Simulation summary

Formula	Symmetry	Theory	Remark	Result	experimental value
monoclinic Ga3Ge2	P21/m	r2SCAN	-	net magnetization 0.00 μ_B/atom	-
orthorhombic Ti2RuO	Cmcm	r2SCAN	-	theoretical density 7.11 g/cc; cohesive energy per atom 6.38 eV/atom; electronic DOS g(E_F) 0.219 per eV per atom	-
schafarzikite-type CoSb2O4	-	HSE06	-	largest local moment 2.62 μB; net magnetization 0.32 T; E(lowest non-FM order) − E(FM) 1 meV per magnetic atom	ordered moment 3.73 μB (for Co)
tetragonal ScNbF7	I4/mmm	HSE06+D3	-	average volume per atom 12.9 Å³/atom	-
triclinic YCoTiI7	P-1	r2SCAN+U+rVV10	the magnetic order is undecided	largest local moment 2.34 μB; net magnetization 0.03 T	-
rhombohedral TiIrF5	R-3	r2SCAN+U	the magnetic order is undecided	net magnetization 0.10 μ_B/atom	-
tetragonal DyMo4Fe8	I4/mmm	r2SCAN	4f moments left out	net magnetization 1.38 μ_B/atom	-
orthorhombic K2PrCl5	Pnma	r2SCAN+rVV10	4f moments left out	net magnetization 0.00 μ_B/atom	-
cubic Mn4TiN4	P-43m	r2SCAN	-	largest local moment 3.46 μB; net magnetization 1.11 T; absolute spin polarisation at the Fermi level 100 %	-
trigonal Fe4Al2O9	P-3c1	r2SCAN	-	theoretical density 4.90 g/cc; decomposition energy (negative if stable) 41 meV per atom; cohesive energy per atom 5.61 eV/atom	-
orthorhombic Ti2P (130)	Pnnm	r2SCAN	-	surface energy σ 2.28 J/m^2	-
monoclinic Mn3BeB16	P2/m	r2SCAN	-	theoretical density 4.03 g/cc; decomposition energy (negative if stable) 97 meV per atom; cohesive energy per atom 5.73 eV/atom; electronic DOS g(E_F) 0.13 per eV per atom	-
K5TbCu8F32	P422	HSE06	-	theoretical density 3.39 g/cc; decomposition energy (negative if stable) 33 meV per atom	-
trigonal LiZn2ScS4	P-3m1	HSE06	-	calculated band-gap energy 2.64 eV	-
monoclinic Fe(SCN)2	C2/m	a test of r2SCAN+rVV10's magnetic order (no splitting calculated)	not an altermagnet	mean altermagnetic spin-splitting energy calculated with the HSE06 hybrid functional 0.000 eV	-
Sn2O	P42/mcm	r2SCAN+rVV10	-	theoretical density 6.89 g/cc; decomposition energy (negative if stable) 207 meV per atom; cohesive energy per atom 4.03 eV/atom; electronic DOS g(E_F) 0.24 per eV per atom	-